* AsTiZr (I4/mmm): DFT (PBEsol) intrinsic resistivity at 300 K 20.4 μΩ-cm
* PtSe8Tl7 (Fm-3m): r2SCAN meta-GGA enthalpy of formation -0.32 eV atom⁻¹
* LiScSe2 (P3m1): r²SCAN+rVV10 mass density 3.93 g/cm3, energy above the convex hull of competing phases 41 meV per atom, cohesive energy per atom 4.61 eV atom⁻¹
* NaZr2N3 (Immm): DFT (PBEsol) (remark: without LO-TO splitting) maximum zone-center phonon frequency (no LO-TO splitting) 612 cm⁻¹
* HgMgPb (F-43m): r2SCAN meta-GGA magnetic moment per atom 0.00 μB per atom
* CsH3Mg (R-3m): HSE06 hybrid DFT calculated electronic band gap 3.74 eV
* FeNiSb4 (P2/m): r2SCAN meta-GGA enthalpy of formation -0.06 eV atom⁻¹
* Cl6Na3Y (R-3): r²SCAN+rVV10 average volume per atom 25.9 A^3/atom [expt.: Cl6Na3Y (P21/c): volume 25.23 Å³/atom (293 K, diffraction)]
* AlF6Ga2K (Fm-3m): r2SCAN meta-GGA enthalpy of formation -2.72 eV atom⁻¹
* GeHfS (P4/nmm): r²SCAN+rVV10 fraction of incident solar radiation absorbed by a flat surface 53 %, negative of the ratio of the real to the imaginary part of the permittivity at 633 nm 0.00, reflectance R at λ = 633 nm 42 %, luminous transmittance in daylight (10 nm film) 31 %, reflectance difference between polarizations at 633 nm 1 points, middle principal plasma frequency normalised by the highest 1
* Cs6O2Pt (P-31m): r²SCAN+rVV10 mass density 5.06 g/cm3, energy above the convex hull of competing phases 67 meV per atom, cohesive energy per atom 2.61 eV atom⁻¹
* GaSb2Ti5 (I4/mcm): a learned potential, at 300 K with vibrations, on a structure that the potential relaxed and DFT didn't MLIP atomic volume at room temperature with phonon contributions 17.73 A^3/atom
* orthorhombic H2KO4P: r²SCAN+rVV10 magnetic moment per atom 0.00 μB per atom
* CrHo2O6 (C2/c), compare: mixture: RPBE (remark: 4f levels left out) RPBE equilibrium volume 12.87 A^3/atom, ΔEf (RPBE) -2.630 eV atom⁻¹
* rock-salt SSc: DFT (PBEsol) intrinsic (phonon-limited) resistivity along the easy transport direction at room temperature 25.60 μΩ-cm, resistivity anisotropy ρ_max/ρ_min 1.00, phonon-limited electrical resistivity at 77 K from the Ziman formula 3.96 μΩ-cm, phonon-limited (1/ρ)(dρ/dT) at room temperature 0.36 % per K, τ_Drude(300 K) 4.1 fs, Drude plasma frequency ωp from PBEsol 6.81 eV
* ILa (R-3m): r²SCAN+rVV10 enthalpy of formation -1.21 eV atom⁻¹